DFT results

| Formula | Space group | Case | experiment | Method | Lattice constant a [Å] | Lattice constant b [Å] | Lattice constant c [Å] | Density [g/cm³] | Mean distance to the nearest neighbour [Å] | Shortest distance from B to its first shell of neighbours [Å] |
|---|---|---|---|---|---|---|---|---|---|---|
| CrB-type VB | Cmcm, no. 63 | uniaxial strain ε = -2.25% along [100] | VB (Cmcm): a = 3.059, b = 8.046, c = 2.971 Å (polycrystal, X-ray diffraction, on the paper's own axes); unstrained VB (orthorhombic, Cmcm): density = 5.6 g/cm³ (theoretical density) | r2SCAN | 2.965 | 8.042 | 2.975 | 5.783 | 2.002 | 1.793 |